{"compound": "Zr3TiSe8", "space_group": "Pmm2", "method": "LDA", "volume [Å³ per atom]": 22.0}
{"compound": "Re2SSe3", "space_group": "P3m1", "method": "PBE+D3(BJ)", "density of electronic states g(E) within roughly 0.2 eV on either side of the Fermi level [states/eV per atom]": 0.718}
{"compound": "BaHfSi₃O₉", "space_group": "P6̄c2", "method": "PBEsol", "volume [Å³ per atom]": 14.2, "observed": "volume = 14.20 Å³/atom (diffraction)"}
{"compound": "V₄Co₄N", "space_group": "Imm2", "system": "-3% [010] uniaxial strain", "method": "PBEsol", "density of electronic states g(E) within roughly 0.2 eV on either side of the Fermi level [states/eV per atom]": 1.212, "spin polarization around the Fermi energy [%]": -9.06, "maximum site-projected spin moment [μB]": 0.354, "E_strained − E_unstrained [meV/atom]": 3.574, "tension-positive uniaxial stress [GPa]": -3.823}
{"compound": "Hf₄Sn₂SiGeO₁₆", "space_group": "P4̄m2", "system": "-3% [100] uniaxial strain", "method": "r2SCAN", "remark": "doubtful: the cells may differ in a second way, such as a distortion that only some of them made, so their differences needn't come from the stated change", "E_strained − E_unstrained [meV/atom]": 7.117, "tension-positive uniaxial stress [GPa]": -7.867}
{"compound": "InGa₅P₃As₃", "space_group": "P3m1", "system": "external pressure of 4.5 GPa", "method": "LDA", "calculated minimum direct energy gap [eV]": 0.611}
{"compound": "SnGeO₂", "space_group": "P4/nmm", "system": "+3% isotropic strain within the (001) plane", "method": "LDA", "E_strained − E_unstrained [meV/atom]": 17.99, "mean biaxial stress (tension positive) [GPa]": 6.075}
{"compound": "Ca₂RuNbO₆", "space_group": "I4/m", "method": "r2SCAN", "net spin moment [μ_B/atom]": 0.10}
{"compound": "Ta3C2Si", "space_group": "P63/mmc", "method": "PET-OMat-S (machine-learned potential)", "volume [Å³ per atom]": 12.9}
{"compound": "Ni₂InCrO₅", "space_group": "Cmcm", "method": "r2SCAN", "maximum site-projected spin moment [μB]": 3.070}
{"compound": "CsCl-type LiF", "system": "external pressure of 6 GPa", "method": "PBE+D4", "calculated minimum direct energy gap [eV]": 8.889, "observed": "LiF (NaCl structure, Fm-3m) at ambient pressure: band gap = 13.6 eV"}
{"compound": "ScBiO2Se", "space_group": "I4mm", "method": "PBE", "volume [Å³ per atom]": 17.1}
{"compound": "GeSi₇", "space_group": "P4̄m2", "system": "-3% isotropic strain within the (001) plane", "method": "r2SCAN", "harmonic mean of the directional hole effective masses [m_0]": 0.202, "E_strained − E_unstrained [meV/atom]": 22.07, "mean biaxial stress (tension positive) [GPa]": -5.974}
{"compound": "ZrGe₄SiN₈", "space_group": "C2/m", "method": "rev-vdW-DF2", "volume [Å³ per atom]": 10.7}
{"compound": "CoAuAl₆", "space_group": "P6̄m2", "method": "PBE", "density of electronic states g(E) within roughly 0.2 eV on either side of the Fermi level [states/eV per atom]": 0.570}
{"compound": "KScTi₂O₆", "space_group": "Pmm2", "system": "external pressure of 15 GPa", "method": "revPBE", "calculated VBM–CBM gap [eV]": 3.16}
{"compound": "Lu₄IrAuAg₂", "space_group": "R3̄m", "method": "PBEsol", "volume [Å³ per atom]": 20.2}
{"compound": "In₂GaAs₃", "space_group": "Imm2", "system": "[001]–[100] shear strain: +6.75%", "method": "vdW-DF2", "lowest zone-center optical phonon frequency (negative if imaginary) [1/cm]": 46.90}
{"compound": "BaAlSiH", "space_group": "P3m1", "system": "+2% isotropic strain within the (101̄0) plane", "method": "HSE06@PBE", "calculated minimum direct energy gap [eV]": 1.596}
{"compound": "HfZr₂Nb₂N₅", "space_group": "R3m", "method": "LAK", "remark": "doubtful: it includes the strain energy of another functional's geometry", "enthalpy of formation [eV per atom]": -1.50}
{"compound": "Pt₂Ni₂GeSi₃", "space_group": "Pm", "method": "LAK", "remark": "doubtful: it includes the strain energy of another functional's geometry", "enthalpy of formation [eV per atom]": -0.43}
{"compound": "Sb2Se3", "system": "sheet", "method": "LDA", "in-plane ⟨Y2D⟩ [N/m]": 70.29}
{"compound": "PtSe₂", "system": "sheet, constrained to the PtS₂ lattice", "method": "HSE06@PBE", "ionisation energy [eV]": 5.58}
{"compound": "InGa₂As₃", "space_group": "Imm2", "method": "GFN1-xTB (tight binding)", "lowest zone-center optical phonon frequency (negative if imaginary) [1/cm]": 37.45}